First-principles data

crystal & space group & theory & remark & calculated energy gap [eV] & experiment \\
\hline
monoclinic ordered Sr0.7Ca0.3 & C2/m & r²SCAN & - & 0.00 & - \\
monoclinic Y3RhSi3 & C2/m & HSE06 & - & 0.00 & - \\
orthorhombic Li7(NH)3(NH2) & Pna21 & HSE06 & - & 3.83 & - \\
tetragonal CaCu4P2 & P42/mnm & HSE06 & - & 0.00 & - \\
Hf3Rh2IrGa3 & P-62m & r²SCAN & - & 0.00 & - \\
rhombohedral Ag6IF12 & R-3 & HSE06 & - & 0.00 & - \\
orthorhombic EuNiGeSi & Cmcm & r²SCAN & - & 0.00 & - \\
Mn2VO4 & Cm & HSE06 & - & 1.11 & - \\
Ba3Ta2Se9 & P21/c & r2SCAN+rVV10 & - & 1.51 & band gap 1.6 eV (monoclinic Ba3TM2Se9 type, powder, 298 K, UV-vis diffuse reflectance) \\
trigonal In2Te3 & P-3m1 & HSE06 & - & 0.00 & In2Te3 (sphalerite, high-temperature, F-43m): band gap 1.0 eV (298 K, approximate) \\
hexagonal ordered ScTe0.5S0.5 & P63/mmc & HSE06 & - & 0.00 & - \\
orthorhombic AgSe3I & Pmna & HSE06 & - & 2.21 & - \\
monoclinic Al2Sn2Se5 & C2/m & r2SCAN+rVV10 & - & 0.63 & - \\
hexagonal RbOsO3 & P63/mmc & HSE06 & - & 2.11 & - \\
rhombohedral Sc3Cu8Zn & R3m & r²SCAN & - & 0.00 & - \\
monoclinic RuPdSb6 & C2/m & r2SCAN+rVV10 & - & 0.00 & - \\
KSnBi & P63mc & HSE06 & - & 0.14 & - \\
orthorhombic Ag2SiTe3 & Imm2 & HSE06 & - & 0.00 & - \\
monoclinic Dy2VO5 & P21/c & HSE06 & 4f levels left out & 3.03 & - \\
triclinic Cu6MgOF11 & P1 & HSE06 & - & 0.00 & - \\
hexagonal Pd3Cu & P63/mmc & r²SCAN & - & 0.00 & - \\
rhombohedral Co(OH)F & R3m & HSE06 & - & 4.42 & - \\
orthorhombic RbSr2CoO4 & Cmcm & HSE06 & - & 3.06 & - \\
rhombohedral AmHf(BO3)2 & R-3c & HSE06 & - & 2.42 & - \\